Simulation summary

When InAlB₂N₄ (Pm) is calculated with DFT-PBE (remark: without LO-TO splitting), the highest-frequency Γ mode without LO–TO splitting is 1144 1/cm. When stannite Cu2CdSnSe4 (I-42m) (+1% biaxial strain in the (001) plane, other dimensions held) is calculated with DFT-PBEsol, the total energy per atom referenced to zero strain is 1.328 meV per atom. When CuSn2CdO4 (Pm) is calculated with DFT (LDA), the density of states within about 0.2 eV of the Fermi energy is 0.144 states/eV per atom. We ran DFT-PBE on NaNCO (R3m) (remark: without LO-TO splitting) and found that its highest-frequency Γ mode without LO–TO splitting is 2243 1/cm. We ran DFT (LDA) on InBN₂ (Pmn2₁) and found that its hole eff. mass (directional harmonic avg.) is 0.735 m_0. When Al₄SbPAs₂ (Pm) (-3% biaxial strain parallel to (001), zero out-of-plane strain) is calculated with DFT-PBEsol, the avg. NN distance r_NN is 2.404 Å, the minimum first-shell coordination distance d_min of Sb is 2.539 Å and the longest Sb bond length in the first coordination shell is 2.578 Å. When WGeSi (Cm) is calculated with DFT-r2SCAN, the lattice parameter a is 12.23 Å, the unit-cell parameter b is 4.624 Å, the length of lattice vector c is 4.613 Å, the D_calc is 11.06 g/cc, the avg. NN distance r_NN is 2.619 Å and the angle β between the conventional lattice vectors a and c is 100.7 °. When Nb₄Zn₃Al₆Si₃ (Pmm2) (biaxially strained by +2% in the (010) plane) is calculated with DFT-PBEsol, the lattice parameter a is 3.777 Å, the unit-cell parameter b is 7.346 Å, the length of lattice vector c is 8.859 Å, the D_calc is 5.498 g/cc, the avg. NN distance r_NN is 2.628 Å and the minimum first-shell coordination distance d_min of Zn is 2.632 Å. When LaGaO3 (C2/m) is calculated with SevenNet-l3i5 (machine-learned potential), the shear modulus (VRH average) is 43.47 GPa and the E_Hill is 115.7 GPa. When TiTaO₄ (P-4m2) (under an applied pressure of 12 GPa) is calculated with RPBE, the net magnetization is 0.2 μB per atom. When InGa₂B₃N₆ (P3m1) (under an applied pressure of 4.5 GPa) is calculated with DFT-PBE, the volume change is -2.125 %. When BaSr₂Zr₃O₉ (P4/mmm) is calculated with DFT-PBEsol, the formation enthalpy is -3.4 eV/atom. We ran DFT-r2SCAN on a sheet of CoCl2 (+3.6% biaxial strain in its plane) and found that its ionization energy is 7.1 eV. When In₃Ga₃PAs₅ (Pmm2) is calculated with PET-OMat-S (machine-learned potential), the shear modulus (VRH average) is 30.28 GPa, the E_Hill is 76.42 GPa, the Voigt-Reuss-Hill Poisson ratio ν_VRH is 0.262, the empirically predicted hardness H_V is 4.572 GPa, the speed of sound (longitudinal, polycrystalline) is 4.299 km/s and the polycrystalline shear wave velocity is 2.441 km/s. We ran DFT-PBEsol on Co₂GaSn (P4/mmm) and found that its average v_F is 4.361 10⁵ m/s and its highest spin moment of any atom is 0.727 μ_B. When rocksalt hafnium nitride is calculated with r2SCAN+rVV10, the density of states within about 0.2 eV of the Fermi energy is 0.303 states/eV per atom and the average v_F is 10.93 10⁵ m/s. When TaNbV₂N₄ (Pm) (uniaxially strained by +1.5% along [100], zero transverse strain) is calculated with DFT (LDA), the density of states within about 0.4 eV of the Fermi energy is 0.179 states/eV per atom. When TiYAl₂O₆ (P4/mmm) (under an applied pressure of 20 GPa) is calculated with DFT-HSE06, the net magnetization is 0.1 μB per atom. We ran PET-OMAD-S (machine-learned potential) on In₂NP (P3m1) (sheared by +2.25% between the [11-20] and [0001] axes) and found that its total energy per atom referenced to zero strain is 0.874 meV per atom and its shear stress τ is 0.606 GPa. We ran WC on NaCl-type lutetium bismuthide (uniaxially strained by +1.6% along [111], zero transverse strain) (remark: without LO-TO splitting) and found that its highest-frequency Γ mode without LO–TO splitting is 119 1/cm. When AuSbS2 (P4mm) (+1.2% uniaxial strain along [110]) is calculated with DFT (LDA), the density of states within about 0.2 eV of the Fermi energy is 0.231 states/eV per atom and the average v_F is 10.48 10⁵ m/s. When Sc₅AlN₆ (C2/m) (+0.5% strain applied along the [100] axis) is calculated with DFT-PBE, the average volume per atom is 11 Å³/atom. When NiFe (R-3m) is calculated with PET-OMat-S (machine-learned potential), the average volume per atom is 11 Å³/atom. Experiment gives NiFe (P4/mmm) a volume of 11.49 Å³/atom (diffraction). We ran DFT-PBE on Ta2NbCo9 (P4/mmm) (at 10 GPa) and found that its volume change is -3.710 %.